{"formula": "YHf₅", "sg": "P6̄2m", "xc": "DFT (r2SCAN)", "shear modulus [GPa]": 55.0, "Young's modulus [GPa]": 138, "Poisson ratio": 0.25, "density [g/cm³]": 11.5, "hydrostatic bulk modulus [GPa]": 92.8, "universal anisotropy index": 0.00}
{"formula": "BIBO (BiB₃O₆)", "experiment": "density = 5.01 g/cm³, bulk modulus = 38 GPa (high-pressure powder XRD)", "xc": "DFT (r2SCAN)", "shear modulus [GPa]": 31.7, "Young's modulus [GPa]": 79.0, "Poisson ratio": 0.25, "density [g/cm³]": 4.93, "hydrostatic bulk modulus [GPa]": 28.6, "universal anisotropy index": 15}
{"formula": "Ca₂LaRhO₆", "sg": "P2₁/c", "xc": "DFT (r2SCAN)", "shear modulus [GPa]": 49.2, "Young's modulus [GPa]": 130, "Poisson ratio": 0.32, "density [g/cm³]": 5.11, "hydrostatic bulk modulus [GPa]": 123, "universal anisotropy index": 0.53}
{"formula": "ordered Ba₀.₂₅Ca₀.₇₅Se", "sg": "P6₃/mmc", "xc": "r2SCAN+rVV10", "shear modulus [GPa]": 31.5, "Young's modulus [GPa]": 78.0, "Poisson ratio": 0.24, "density [g/cm³]": 4.25, "hydrostatic bulk modulus [GPa]": 49.4, "universal anisotropy index": 0.12}
{"formula": "SbO₂F", "sg": "Pnna", "xc": "DFT (r2SCAN)", "shear modulus [GPa]": 28.7, "Young's modulus [GPa]": 74.5, "Poisson ratio": 0.30, "density [g/cm³]": 5.10, "hydrostatic bulk modulus [GPa]": 50.9, "universal anisotropy index": 3.2}
{"formula": "CoNi₄", "sg": "I4/m", "xc": "DFT (r2SCAN)", "shear modulus [GPa]": 100, "Young's modulus [GPa]": 261, "Poisson ratio": 0.30, "density [g/cm³]": 9.25, "hydrostatic bulk modulus [GPa]": 219, "universal anisotropy index": 1.4}
{"formula": "La₂Mg₄RhAg", "sg": "Amm2", "xc": "DFT (r2SCAN)", "shear modulus [GPa]": 23.7, "Young's modulus [GPa]": 61.2, "Poisson ratio": 0.29, "density [g/cm³]": 5.01, "hydrostatic bulk modulus [GPa]": 48.8, "universal anisotropy index": 1.2}
{"formula": "Rb(HF)(H₂PO₄)", "sg": "Pna2₁", "xc": "DFT (r2SCAN)", "shear modulus [GPa]": 7.7, "Young's modulus [GPa]": 21.1, "Poisson ratio": 0.37, "density [g/cm³]": 2.69, "hydrostatic bulk modulus [GPa]": 25.3, "universal anisotropy index": 0.87}
{"formula": "C₉H₁₂OS₅", "sg": "P1̄", "xc": "r2SCAN+rVV10", "shear modulus [GPa]": 6.5, "Young's modulus [GPa]": 16.7, "Poisson ratio": 0.27, "density [g/cm³]": 1.68, "hydrostatic bulk modulus [GPa]": 11.7, "universal anisotropy index": 2.5}
{"formula": "Y6SnAs3S2", "sg": "C2/m", "xc": "DFT (r2SCAN)", "shear modulus [GPa]": 50.5, "Young's modulus [GPa]": 125, "Poisson ratio": 0.23, "density [g/cm³]": 5.31, "hydrostatic bulk modulus [GPa]": 78.0, "universal anisotropy index": 0.68}
{"formula": "CaAl₂SiO₆", "sg": "Cc", "experiment": "CaAl2SiO6 (phase not stated): density = 3.438 g/cm³ (298 K)", "xc": "DFT (r2SCAN)", "shear modulus [GPa]": 89.4, "Young's modulus [GPa]": 223, "Poisson ratio": 0.25, "density [g/cm³]": 3.44, "hydrostatic bulk modulus [GPa]": 145, "universal anisotropy index": 0.21}
{"formula": "Zr₆SnN", "sg": "R3̄", "xc": "DFT (r2SCAN)", "shear modulus [GPa]": 56.7, "Young's modulus [GPa]": 147, "Poisson ratio": 0.29, "density [g/cm³]": 6.86, "hydrostatic bulk modulus [GPa]": 118, "universal anisotropy index": 0.24}
{"formula": "Ta5Ni", "sg": "C2/m", "xc": "DFT (r2SCAN)", "shear modulus [GPa]": 64.6, "Young's modulus [GPa]": 176, "Poisson ratio": 0.36, "density [g/cm³]": 15.8, "hydrostatic bulk modulus [GPa]": 206, "universal anisotropy index": 0.35}
{"formula": "InGaSn₃", "sg": "P2₁/m", "xc": "DFT (r2SCAN)", "shear modulus [GPa]": 7.4, "Young's modulus [GPa]": 21.0, "Poisson ratio": 0.41, "density [g/cm³]": 6.69, "hydrostatic bulk modulus [GPa]": 39.3, "universal anisotropy index": 2.1}
{"formula": "Ca₂Zn₂Ge", "sg": "C2/m", "xc": "DFT (r2SCAN)", "shear modulus [GPa]": 32.6, "Young's modulus [GPa]": 79.8, "Poisson ratio": 0.23, "density [g/cm³]": 4.17, "hydrostatic bulk modulus [GPa]": 48.0, "universal anisotropy index": 0.19}
{"formula": "Ba2Mg12Au7", "sg": "P-6", "xc": "DFT (r2SCAN)", "shear modulus [GPa]": 17.8, "Young's modulus [GPa]": 48.4, "Poisson ratio": 0.36, "density [g/cm³]": 6.90, "hydrostatic bulk modulus [GPa]": 56.0, "universal anisotropy index": 0.67}
{"formula": "TaCr₃Pt₁₂", "sg": "P4/mmm", "xc": "DFT (r2SCAN)", "shear modulus [GPa]": 96.2, "Young's modulus [GPa]": 255, "Poisson ratio": 0.33, "density [g/cm³]": 18.5, "hydrostatic bulk modulus [GPa]": 246, "universal anisotropy index": 0.23}
{"formula": "Sc₆Cu₅Ag", "sg": "Cmmm", "xc": "DFT (r2SCAN)", "shear modulus [GPa]": 40.5, "Young's modulus [GPa]": 106, "Poisson ratio": 0.31, "density [g/cm³]": 5.51, "hydrostatic bulk modulus [GPa]": 94.6, "universal anisotropy index": 0.30}
{"formula": "La₂Ni₂SbP", "sg": "P6̄m2", "xc": "DFT (r2SCAN)", "shear modulus [GPa]": 40.4, "Young's modulus [GPa]": 107, "Poisson ratio": 0.32, "density [g/cm³]": 7.01, "hydrostatic bulk modulus [GPa]": 95.6, "universal anisotropy index": 0.12}
{"formula": "Co₃Ir", "sg": "Imm2", "xc": "DFT (r2SCAN)", "shear modulus [GPa]": 100, "Young's modulus [GPa]": 264, "Poisson ratio": 0.31, "density [g/cm³]": 13, "hydrostatic bulk modulus [GPa]": 234, "universal anisotropy index": 0.59}
{"formula": "Fe5Pt6Ge", "sg": "Immm", "xc": "DFT (r2SCAN)", "shear modulus [GPa]": 80.7, "Young's modulus [GPa]": 215, "Poisson ratio": 0.33, "density [g/cm³]": 15, "hydrostatic bulk modulus [GPa]": 211, "universal anisotropy index": 0.65}
{"formula": "Sc5Rh4Si6", "sg": "Immm", "xc": "DFT (r2SCAN)", "shear modulus [GPa]": 72.1, "Young's modulus [GPa]": 185, "Poisson ratio": 0.28, "density [g/cm³]": 5.45, "hydrostatic bulk modulus [GPa]": 139, "universal anisotropy index": 0.11}
{"formula": "Co₂P₅O₁₆", "sg": "P2/c", "xc": "r2SCAN+U", "shear modulus [GPa]": 41.2, "Young's modulus [GPa]": 97.3, "Poisson ratio": 0.18, "density [g/cm³]": 3.02, "hydrostatic bulk modulus [GPa]": 50.7, "universal anisotropy index": 1.1}
{"formula": "CaAg2GeS4", "sg": "I222", "xc": "DFT (r2SCAN)", "shear modulus [GPa]": 12.2, "Young's modulus [GPa]": 33.5, "Poisson ratio": 0.37, "density [g/cm³]": 4.33, "hydrostatic bulk modulus [GPa]": 37.9, "universal anisotropy index": 1.4}
{"formula": "Ba₈AgAs₅", "sg": "I4̄", "xc": "r2SCAN+rVV10", "shear modulus [GPa]": 18.9, "Young's modulus [GPa]": 47.2, "Poisson ratio": 0.25, "density [g/cm³]": 5.32, "hydrostatic bulk modulus [GPa]": 31.4, "universal anisotropy index": 0.40}
{"formula": "Na₂In(CO₃)(PO₄)", "sg": "P2₁/m", "xc": "DFT (r2SCAN)", "shear modulus [GPa]": 19.1, "Young's modulus [GPa]": 50.3, "Poisson ratio": 0.32, "density [g/cm³]": 3.29, "hydrostatic bulk modulus [GPa]": 39.4, "universal anisotropy index": 2.4}
{"formula": "Sr2NiPdO5", "sg": "Cmc21", "xc": "r2SCAN+U", "shear modulus [GPa]": 44.9, "Young's modulus [GPa]": 115, "Poisson ratio": 0.28, "density [g/cm³]": 5.83, "hydrostatic bulk modulus [GPa]": 83.1, "universal anisotropy index": 0.77}
{"formula": "SnTe", "sg": "R3m", "experiment": "SnTe (Fm-3m): shear modulus = 20.8 GPa (isotropic average of measured elastic constants), Young's modulus = 51.2 GPa (ultrasonic pulse echo), Poisson's ratio = 0.267 (isotropic average of measured elastic constants), density = 6.5 g/cm³; SnTe (cubic, Fm-3m): bulk modulus = 45.7 GPa (single crystal, 80 K, from single-crystal elastic constants)", "xc": "r2SCAN+rVV10", "shear modulus [GPa]": 24.4, "Young's modulus [GPa]": 60.0, "Poisson ratio": 0.23, "density [g/cm³]": 6.40, "hydrostatic bulk modulus [GPa]": 35.9, "universal anisotropy index": 2.7}
{"formula": "CsY(SeO₃)Cl₂", "sg": "P2₁/c", "xc": "r2SCAN+rVV10", "shear modulus [GPa]": 13.2, "Young's modulus [GPa]": 34.0, "Poisson ratio": 0.29, "density [g/cm³]": 3.53, "hydrostatic bulk modulus [GPa]": 21.9, "universal anisotropy index": 5.3}
{"formula": "SrAgGe₂O₆", "sg": "C2/c", "xc": "DFT (r2SCAN)", "shear modulus [GPa]": 22.2, "Young's modulus [GPa]": 60.9, "Poisson ratio": 0.37, "density [g/cm³]": 4.75, "hydrostatic bulk modulus [GPa]": 76.8, "universal anisotropy index": 1.7}
{"formula": "Ti₆GaGe", "sg": "P6̄m2", "xc": "DFT (r2SCAN)", "shear modulus [GPa]": 33.6, "Young's modulus [GPa]": 92.8, "Poisson ratio": 0.38, "density [g/cm³]": 5.56, "hydrostatic bulk modulus [GPa]": 131, "universal anisotropy index": 6.7}
{"formula": "Mg₄RhAg", "sg": "P4/mmm", "xc": "DFT (r2SCAN)", "shear modulus [GPa]": 42.7, "Young's modulus [GPa]": 106, "Poisson ratio": 0.24, "density [g/cm³]": 4.74, "hydrostatic bulk modulus [GPa]": 64.5, "universal anisotropy index": 1.4}